First-principles data

Formula, Space group, Case, Theory, Remark, Result, observed
RhCu7, Fm-3m, -, "Meep, on r2SCAN", -, polarization extinction ratio (PER) of the wire grid at 365 nm 21.1 dB; transmission of the wire grid at 365 nm 65 %, -
orthorhombic MoPt3, "Pmmn, #59", -, DFT (r2SCAN), -, total magnetic moment per atom 0.00 μB/atom, -
rhombohedral Sr6YGa(BO3)6, "R-3, #148", -, hybrid DFT (HSE06), -, total magnetic moment per atom 0.00 μB/atom, -
Cu3Ru4O12, Im-3, -, DFT (r2SCAN), -, ρ 6.61 g/cc; decomposition energy ΔEd (compound minus competing phases) -6 meV/atom; E_coh 4.75 eV atom⁻¹; DOS at the Fermi level 0.25 per eV per atom, -
spinel ZnFe2O4, Fd-3m, -, DFT (r2SCAN), -, ρ 5.36 g/cc; decomposition energy ΔEd (compound minus competing phases) 30 meV/atom; E_coh 4.81 eV atom⁻¹, density = 5.34 g/cm³
monoclinic Pd3AgBi, "P2_1/m, #11", -, DFT (r2SCAN), -, total magnetic moment per atom 0.00 μB/atom, -
Fe2C, Pnnm, (101) surface, r2SCAN+rVV10, -, workfunction 4.34 eV, -
Ti2NCl2, P-3m1, -, DFT (r2SCAN), -, "r2SCAN plasma frequency 3.53 eV; r2SCAN resistivity of a square wire of width 8 nm at 300 K 32.4 uOhm cm; electron-phonon resistivity at 77 K in the Ziman approximation 3.25 uOhm cm; electron transport lifetime τtr at 300 K (Drude model, r2SCAN) 11.8 fs; temperature coefficient of the phonon-limited resistivity at 300 K in r2SCAN 0.400 % per K; maximum-to-minimum directional resistivity ratio from the r²SCAN functional 197.64", -
tetragonal CaScBi, "I4/mmm, #139", -, DFT (r2SCAN), -, imaginary part of the interband dielectric function averaged over 800–2500 nm 7.8; ⟨σ_abs⟩/V over the 700–1350 nm band for a small sphere in H₂O 6.2 μm² per μm³; ⟨σ_abs⟩/V over the 400–700 nm band for a small sphere in H₂O 8.9 μm² per μm³, -
α-GaAsO4, -, -, DFT (r2SCAN), -, cell volume per atom 13.8 A^3/atom, "volume = 13.63 Å³/atom (293 K, diffraction)"
Y3InSe6, R3, -, DFT (r2SCAN), -, compression modulus 63 GPa, -
tetragonal GaSi2As, "I-42d, #122", -, r2SCAN+rVV10, -, "a-axis lattice thermal conductivity at 300 K (r2SCAN, phonon BTE) 80.33 W/(m K); lattice contribution to the thermal conductivity along b at 300 K (Boltzmann transport, r2SCAN meta-GGA) 80.33 W/(m K); lattice thermal conductivity along [001] at 300 K obtained by solving the BTE with r2SCAN force constants 66.34 W/(m K); Λ at κ_cum/κL = 0.5 (r2SCAN phonon BTE, 300 K) 452.2 nm; mean κ_lat at 300 K with no phonon–isotope scattering (r2SCAN phonon BTE) 80.91 W/(m K); Γ_4ph/Γ_total of heat-carrying phonons at 300 K (r2SCAN, BTE) 14.8 %", -
orthorhombic Dy5Ni2In4, "Pbam, #55", -, r2SCAN+rVV10, -, ratio of the second-largest to the largest principal plasma energy 0.60; planar-surface αs 44 %; daylight transmittance at a film thickness of 200 nm 0.00 %; plasmonic figure of merit −ε′/ε″ at 555 nm 0.00; 555 nm reflectivity 52 %; reflectance contrast between polarisations at 555 nm 2 points, -
trigonal MgZn4Te5, "P3m1, #156", -, Boltzmann equation in r2SCAN+rVV10, -, "lattice thermal conductivity anisotropy ratio κ_max/κ_min at 300 K (BTE, r2SCAN) 1.65; smallest eigenvalue of the κL tensor at 300 K (r2SCAN-BTE) 7.53 W/(m K); r2SCAN Boltzmann-equation mean phonon linewidth relative to frequency at 300 K 1.03 %; isotropically averaged lattice contribution to the thermal conductivity at 300 K (vdW-corrected r2SCAN) 10.8 W/(m K)", -
tetragonal Y3Ge2, "P4/mbm, #127", -, r2SCAN+rVV10, the magnetic order is undecided, maximum on-site magnetic moment 0.11 μ_B; saturation magnetization 0.06 T; magnitude of the spin polarization at the Fermi level 3 %; energy by which FM order is favored over the best competing order 3 meV per magnetic atom, -
trigonal La2PoI2, "P-3m1, #164", -, rev-vdW-DF2, -, enthalpy of formation -1.36 eV atom⁻¹, -
tetragonal In4SnSe8, "P-4, #81", -, r2SCAN+rVV10, -, rigidity modulus 15 GPa; Young modulus 38 GPa, -
triclinic Cu6Zn2Ge, "P-1, #2", (1-11) slab, DFT (PBEsol), -, workfunction 4.79 eV, -
cubic MnSc2O4, "Fd-3m, #227", -, hybrid DFT (HSE06), -, calculated bandgap 4.39 eV, -
tetragonal NdVO4, "I4_1/amd, #141", -, DFT (r2SCAN), -, enthalpy of formation -3.25 eV atom⁻¹, -
Mg2Cd3TeS4, I-4m2, -, Boltzmann equation in r2SCAN+rVV10, -, "relative coherence contribution to the lattice thermal conductivity at 300 K (BTE, r2SCAN) 2.62 %; lattice thermal conductivity anisotropy ratio κ_max/κ_min at 300 K (BTE, r2SCAN) 2.73; smallest eigenvalue of the κL tensor at 300 K (r2SCAN-BTE) 1.84 W/(m K); r2SCAN Boltzmann-equation mean phonon linewidth relative to frequency at 300 K 2.05 %; isotropically averaged lattice contribution to the thermal conductivity at 300 K (vdW-corrected r2SCAN) 3.97 W/(m K)", -
orthorhombic Hf2NbC3, "Immm, #71", (001) slab, DFT (r2SCAN), -, surface energy per unit area 1.69 J/m², -
BaAs2S4, P1, -, r2SCAN+rVV10, -, enthalpy of formation -0.83 eV atom⁻¹, -
monoclinic Cr2F5, "C2/c, #15", -, "harmonic phonons (r2SCAN+U, with PBEsol+U's Born charges)", -, "r2SCAN+U frequency of the lowest zone-center optical mode (imaginary reported as negative) 45 1/cm; max. phonon frequency at q = 0 (r2SCAN+U, without NAC) 625 1/cm; lowest phonon frequency at cell-doubling wave vectors (r2SCAN+U, negative if imaginary) 52 1/cm; imaginary soft-mode frequency from r2SCAN with a Hubbard U correction (most negative value, 0 if none) 0 1/cm; upper limit of the r²SCAN+U phonon spectrum 716 1/cm; average phonon frequency (r2SCAN+U) 303 1/cm", -